* Ga2Al3Sb5 in C2: DFT (PBEsol) energy of formation -0.12 eV/atom
* Hf₃Sn₃N₈ in R3̄m: PET-OMat-S (machine-learned potential) volume 13.5 Å³/atom
* Mg7ZnS8 in Cmmm: DFT (r2SCAN) lattice constant a 7.334 Å, lattice constant b 10.37 Å, lattice constant c 7.341 Å
* LaIrIn₅ in P4/mmm: DFT (PBEsol) lattice constant a 4.677 Å, lattice constant c 7.543 Å; vs experimental value: a = 4.69 Å (single crystal, single-crystal X-ray diffraction)
* θ-tantalum nitride in P6̄m2, (112̄0) slab, 4.4 Å thick: WC work function 3.88 eV; vs experimental value: TaN (phase not stated): work function = 4.3 eV (film, approximate, gate metal)
* diamond cubic Si in Fd-3m, (111) surface, 6.3 Å film, hydrogen-capped: HSE06@PBE theoretical band gap 2.05 eV; vs experimental value: bulk Si (diamond, Fd-3m): band gap = 1.14 eV (298 K)
* AlB₄N₃P₂ in Cm: DFT (PBE) density of states within about 0.4 eV of the Fermi level 0.133 states/eV per atom
* NbWSe₄ in P3̄m1: GFN1-xTB (tight binding) (remark: doubtful: it relaxed to a cell whose proportions differ from the given one's by over 8%) density of states within about 0.4 eV of the Fermi level 0.580 states/eV per atom
* Hf₂ZrCN₂ in P3m1, neutral v_Hf (next to 3 C and 3 N), 24 atoms per supercell, pure elements as reference: RPBE (remark: doubtful: it includes the strain energy of another functional's geometry) defect formation energy 4.32 eV
* GeSi₂C₂Sn in P3m1: MACE-MPA-0 (machine-learned potential) elastic constant C44 45.52 GPa
* W₂Ag in Fmmm, (001) slab, 6.9 Å thick: WC density of states within about 0.2 eV of the Fermi level 0.994 states/eV per atom
* 1T-tantalum diselenide in P3̄m1: DFT (r2SCAN) (remark: doubtful: it includes the strain energy of another functional's geometry) energy of formation -0.87 eV/atom
* α-PbO2-type germanium dioxide, (100) slab, 4.3 Å thick: MACE-MPA-0 (machine-learned potential) surface energy 1.18 J/m2
* Sn₂Ge₂S₇Se in P3m1: r2SCAN+D3(BJ) (remark: doubtful: it includes the strain energy of another functional's geometry) energy of formation -0.42 eV/atom
* anatase hafnium oxide in I4₁/amd, neutral v_Hf, 30-atom simulation cell: DFT (r2SCAN) mean outward shift of the defect site's first shell of neighbours 0.190 Å, largest shift of a host atom 0.272 Å
* WMoSTe₃ in Pm: rev-vdW-DF2 energy of formation -0.34 eV/atom
* tantalum ditelluride (TaTe₂) in P6₃/mmc, sheet, 5 ML: LDA (VWN) density of states within about 0.2 eV of the Fermi level 0.810 states/eV per atom
* wurtzite SiGe in P6₃mc, As_Ge, As doping level: 5.56%: DFT (PBEsol) theoretical gap between filled and empty levels 0.000 eV
* vacancy-ordered double perovskite Rb₂WCl₆ in Fm3̄m, neutral Rbᵢ, 36-atom simulation cell: DFT (r2SCAN) largest shift of a host atom 1.959 Å
* Ge₃Sc₂Se₃Te₃ in P1̄, As_Se (6-fold site), 1 out of 9: DFT (PBEsol) substitution energy 0.70 eV
* Sr₂FeNiO₆ in P4/mmm: SevenNet-l3i5 (machine-learned potential) volume 11.9 Å³/atom
* YCI in C2/m, sheet, 2 layers: r2SCAN+D3(BJ) mean distance to the nearest neighbour 2.250 Å, height between the outermost atoms 17.43 Å, mean spacing of the layers 10.47 Å
* LiCu₂F₅ in Cmcm, (001) slab, 4.9 Å thick: revPBE net moment 0.00 μB/atom
* L10 NiFe in P4/mmm, (101) surface, 10.3 Å film: DFT (LDA) net moment 1.66 μB/atom